Calculated properties

Formula, Symmetry, System, Theory, Theoretical electronic band gap [eV], expt.
MgCaO₂, #31, -, DFT-HSE06, 4.58, -
CoNi₂Si₆, #164, -, DFT (LDA), 0.00, -
ordered AlP₀.₈As₀.₂, #82, uniaxial strain ε = +2.4% along [001], DFT-PBEsol, 1.32, -
LiNbO3-type LiTaO₃, -, -, HSE06@PBE, 5.65, band gap 4.6 eV
orthorhombic GeS, #62, -, LDA+SOC, 0.98, band gap 1.65 eV
CsCrP₂Se₇, #5, uniaxial strain ε = +1% along [100], PBE0, 2.80, -
TiMoN2, P63/mmc, "+2% biaxial strain in the (0001) plane, other dimensions held", PBE+rVV10L, 0.00, -
Hf₂TiSnS₈, -, ultrathin sheet, DFT-HSE06, 1.34, -
rock-salt CdS, -, -, DFT-HSE06, 0.83, CdS (P63mc): band gap 2.42 eV (bulk)
Li₂TiMoO₆, #123, -, vdW-DF, 0.00, -
ordered InP₀.₂₅As₀.₇₅, #160, -, DFT-PBE, 0.00, -
FeSi-type RuSi, P213, -, PBE0@PBE, 1.08, band gap 0.26 eV (electrical transport)
GaAlAsSb, #160, -, HSE06+D3(BJ), 1.14, -
SrTiO₃, #99, under an applied pressure of 5 GPa, r²SCANh, 3.13, "SrTiO3 (cubic perovskite, Pm-3m) at ambient pressure: band gap 3.2 eV"
SnGe7Si2, R3m, -, DFT-PBE, 0.00, -
KBiO₂, #166, -, GLLB-SC, 2.51, -
ordered W₀.₇₅Mo₀.₂₅S₂, #187, under an applied pressure of 8 GPa, HSE06@PBE, 0.87, "W0.75Mo0.25S2 (alloy, P63/mmc): optical gap 1.9 eV (1 layer, reflectance contrast at room temperature)"
SiC, #58, -, HSE06@PBE, 1.01, "SiC (phase not stated): band gap 3.0 eV (indirect, at low temperature)"
Ga₃AlN₂P₂, #8, -, SCAN, 0.00, -
wurtzite GaN, -, shear strain of +3.6% between the [0001] and [112̄0] directions, HSE06@PBE, 2.83, unstrained GaN (P63mc): band gap 3.4 eV (bulk)
Ga₃AsSb₂, #8, ordered variant in Cm, DFT-r2SCAN, 0.33, -
defect chalcopyrite HgIn₂Te₄, #82, -, HSE06@PBE, 1.16, "band gap 0.86 eV (defect chalcopyrite (uncertain), 298 K)"
HgGa₂S₄, #40, "+2.4% biaxial strain parallel to (001), zero out-of-plane strain", HSE06@PBE, 1.57, unstrained HgGa2S4 (phase not stated): band gap 2.84 eV (direct)
cubic BaTiO₃, -, -, GLLB-SC, 3.81, "band gap 3.41 eV (thermal gap from high-temperature equilibrium conductivity (above 600 C), conductivity minimum vs PO2)"